compound  space group  case  measured  functional  remark  result
WSnO₅  Pmc2₁, #26  -  -  DFT-r2SCAN  -  lattice constant a 3.436 Å; lattice constant c 5.436 Å; density 5.750 g/cm³; mean distance to the nearest neighbour 1.844 Å; mean distance from W to its 4 nearest neighbours 1.803 Å
AlIn₂As₂Sb  P3m1, #156  Te substituting for Sb (Te_Sb), -1.6% biaxial strain in the (0001) plane (indexed on the ordered cell), 1 in 4  -  DFT-PBEsol  -  lattice constant a 4.240 Å; lattice constant c 10.77 Å; mean distance from the doped site to its 4 nearest neighbours 2.857 Å; change in volume per atom 0.680 %
BiSbTe₃  P2₁/m, #11  -  -  r2SCAN+D3(BJ)  -  lattice constant a 7.517 Å; lattice constant b 4.334 Å; lattice constant c 10.71 Å; density 6.979 g/cm³; mean distance to the nearest neighbour 3.018 Å; β of the conventional cell 103.4 °
B20 cobalt monosilicide  P2₁3, #198  Zn substituting for Co (Zn_Co), sublattice concentration 1/16  -  DFT-PBE  -  lattice constant a 4.456 Å; mean distance from the doped site to its 13 nearest neighbours 2.591 Å; change in volume per atom 1.793 %
Hf₂GeSiO₈  C2, #5  -  -  DFT-r2SCAN  -  lattice constant a 6.760 Å; lattice constant b 10.45 Å; lattice constant c 4.780 Å
RuTaSb  F4̄3m, #216  Ir substituting for Ru (Ir_Ru), sublattice concentration 1/8  -  DFT-r2SCAN  -  lattice constant a 6.160 Å; mean distance from the doped site to its 8 nearest neighbours 2.689 Å; change in volume per atom 0.308 %
nickel hexathiohypodiphosphate  C2/m, #12  -  a = 5.816, b = 10.074, c = 6.621 Å (monoclinic layered, single crystal, 293 K, single-crystal XRD, on the paper's own axes)  PBE+D3(BJ)  not the ground state  lattice constant a 5.770 Å; lattice constant b 9.985 Å; lattice constant c 6.461 Å; density 3.477 g/cm³; mean distance to the nearest neighbour 2.125 Å; β of the conventional cell 107.5 °
SnNaP  P6₃mc, #186  Al substituting for Sn (Al_Sn), sublattice concentration 1/8  -  DFT-r2SCAN  -  lattice constant a 3.909 Å; lattice constant c 11.40 Å; mean distance from the doped site to its 3 nearest neighbours 2.394 Å; change in volume per atom -1.665 %
rutile-type rhodium(IV) oxide  -  Al substituting for Rh (Al_Rh), sublattice concentration 1/8  -  DFT-r2SCAN  -  lattice constant a 4.473 Å; lattice constant c 3.057 Å; mean distance from the doped site to its 6 nearest neighbours 1.898 Å; change in volume per atom -1.811 %
Ga₂Al₃InAs₆  P3m1, #156  -  -  DFT-PBEsol  -  lattice constant a 4.054 Å; lattice constant c 20.04 Å
wurtzite Si₀.₅Ge₀.₅  P6₃mc, #186  P substituting for Ge (P_Ge), sublattice concentration 1/24  -  DFT-r2SCAN  -  lattice constant a 3.908 Å; lattice constant c 6.400 Å; mean distance from the doped site to its 4 nearest neighbours 2.348 Å; change in volume per atom -0.516 %
palladium diarsenide  Pa3̄, #205  -  a = 5.98 Å (pyrite)  DFT-PBE  -  lattice constant a 6.074 Å